When NaLiClBr (#160) is calculated with LAK, the theoretical band gap is 5.70 eV.

We ran r2SCAN meta-GGA on NaO (#189) and found that its mean electron effective mass is 0.71 electron masses.

When In₂GaAlSb₄ (#115) (+2% strain applied along the [001] axis) is calculated with PBE0, the theoretical band gap is 1.26 eV.

When CsAgF₃ (#140) ((001) in-plane biaxial strain of +1.6%) is calculated with r2SCAN meta-GGA, the lattice constant a is 6.435 Å, the lattice constant c is 8.616 Å, the density is 5.543 g/cm³, the mean distance to the nearest neighbour is 2.314 Å, the shortest distance from Cs to its first shell of neighbours is 3.138 Å and the longest distance from Cs to its first shell of neighbours is 3.218 Å. In experiments on unstrained CsAgF3 (tetragonal distorted perovskite, I4/mcm), a = 6.489, c = 8.52 Å.

We ran r2SCAN+D3(BJ) on NbWSe₃Te (#156) and found that its volume is 22.4 Å³ per atom.

When Pb₂ZrHfO₆ (#25) ((001) in-plane biaxial strain of -2%) is calculated with rSCAN, the mean electron effective mass is 0.33 electron masses.

When MnP (#194) is calculated with AM05 (remark: doubtful: it relaxed to a cell whose proportions differ from the given one's by over 8%), the net magnetic moment is 0.51 μB per atom. Experimentally, MnP (Pnma) has a saturation moment per atom of 0.65 μB (saturation moment per Mn atom).

We ran r2SCAN meta-GGA on Hf₃CN₂ (#12) and found that its density of states within about 0.4 eV of the Fermi level is 0.235 states/eV per atom and its energy relative to the C2/m order with 44% unlike pairs is -5.380 meV/atom.

We ran PET-MAD-S 1.6 (machine-learned potential) on In3GaSb2As2 (Pmm2) (remark: without LO-TO splitting) and found that its highest zone-center phonon frequency is 230 cm⁻¹.

We ran PBE+D3(BJ) on ScB₂Sb₃ (#187) (same cell size and shape as AlB₂Sb₃) and found that its density of states within about 0.4 eV of the Fermi level is 0.498 states/eV per atom.

We ran PBE+U on Ba₄Cr₃SnO₁₂ (#12) and found that its theoretical gap between filled and empty bands at the mesh's k-points, which can be wider than the band gap (0 if under 0.1 eV) is 0.64 eV.

We ran WC on SnSi₇ (#25) (at p = 2 GPa) (remark: doubtful: the gap is so narrow that the bands may be crossed or inverted) and found that its theoretical band gap is 0.14 eV.

When ZnSnF₆ (#6) (+2% equibiaxial strain in (100), other strain components zero) is calculated with PBE+D3(BJ), the mean distance to the nearest neighbour is 1.955 Å, the shortest distance from Sn to its first shell of neighbours is 1.976 Å and the longest distance from Sn to its first shell of neighbours is 2.120 Å.

When wurtzite AlSb (P63mc) (at 0.5 GPa) is calculated with DFT (PBEsol), the volume is 28.8 Å³ per atom. In the lab, AlSb (F-43m) at ambient pressure shows a volume of 28.86 Å³/atom (diffraction).

When Pb₂TaSnO₆ (#123) is calculated with SevenNet-l3i5 (machine-learned potential) (remark: without LO-TO splitting), the highest zone-center phonon frequency is 562 cm⁻¹.

When Pt₂Rh (#164) is calculated with DFT (PBE), the lowest optical phonon at the zone centre (negative if imaginary) is 73.85 cm⁻¹.

When WMoS₃Se (#156) (-1.5% strain applied along the [1-100] axis) is calculated with PBE+D3(BJ), the hole mass (harmonic mean over directions) is 0.853 m_e, the energy relative to the unstrained cell is 2.913 meV/atom and the uniaxial stress, positive in tension is -3.382 GPa.

We ran HSE06@PBE on Hf₃SiO₈ (#10) (at p = 12 GPa) and found that its theoretical band gap is 5.08 eV.

When MnCoNi₆ (#123) is calculated with PET-OMat-S (machine-learned potential) (remark: without LO-TO splitting), the highest zone-center phonon frequency is 285 cm⁻¹.

We ran DFT (PBEsol) on Sr3Zr3Sn2C2 (P-4m2) and found that its density of states within about 0.2 eV of the Fermi level is 0.568 states/eV per atom.

We ran DFT (PBE) on HfZrTa₂O₈ (#115) and found that its density is 9.520 g/cm³, its mean distance to the nearest neighbour is 2.064 Å, its lattice constant a is 3.592 Å, its lattice constant c is 10.27 Å and its mean distance from the Ta site to its 4 nearest neighbours is 2.050 Å.

When Ba2LaVO6 (C2/m) is calculated with DFT (PBEsol), the volume is 14.9 Å³ per atom.

We ran PET-OMat-S (machine-learned potential) on HfTiO₄ (#8) (+1% strain applied along the [010] axis) and found that its energy relative to the unstrained cell is 0.793 meV/atom and its uniaxial stress, positive in tension is 1.879 GPa.

When Fe₂Pt₃Ni₃ (#47) is calculated with EAM (force field), the shear modulus (Hill average) is 48.36 GPa and the Young's modulus (Hill average) is 133.9 GPa.

We ran WC on a 2D sheet of VSe₂ and found that its density of states within about 0.2 eV of the Fermi level is 0.449 states/eV per atom, its spin polarisation near the Fermi level is -6.49 % and its largest spin moment on one atom is 0.855 μB.

When RuNi2Si6 (I4/mmm) (at 4.5 GPa) is calculated with DFT (PBEsol), the density of states within about 0.2 eV of the Fermi level is 0.281 states/eV per atom.

We ran DFT (PBE) on KBa₄Sb₃O (#140) and found that its lattice constant a is 8.955 Å, its lattice constant c is 16.84 Å, its density is 4.770 g/cm³ and its mean distance to the nearest neighbour is 2.894 Å. Experiment gives it a = 8.824, c = 16.594 Å.

We ran DFT (PBEsol) on c-BP and found that its mean electronic relative permittivity is 9.308, its long-wavelength refractive index (mean over directions) is 3.051 and its birefringence (extraordinary less ordinary index) is 0.000. As measured, it has an electronic permittivity of 8.6 (zincblende) and a refractive index of 2.98 (single crystal, Brewster angle at 778 nm).

When HfPtTe₄ (#10) (at p = 4 GPa) is calculated with rVV10, the volume is 27.3 Å³ per atom.

When AgIn (#221) is calculated with DFT (PBE), the lattice constant a is 3.518 Å, the density is 8.495 g/cm³ and the mean distance to the nearest neighbour is 3.046 Å.

We ran rigid-ion Morse (force field) on Li₈GeO₆ (#185) (+1.5% strain applied along the [1-100] axis) and found that its volume is 9.6 Å³ per atom. As measured, unstrained Li8GeO6 (P63cm) has a volume of 9.37 Å³/atom (diffraction).

When YNiC₂ (#38) ((001) in-plane biaxial strain of -1%) is calculated with r2SCAN meta-GGA, the density of states within about 0.2 eV of the Fermi level is 0.294 states/eV per atom, the mean Fermi velocity is 3.797 10⁵ m/s, the energy relative to the unstrained cell is 2.333 meV/atom and the mean in-plane stress, positive in tension is -3.051 GPa.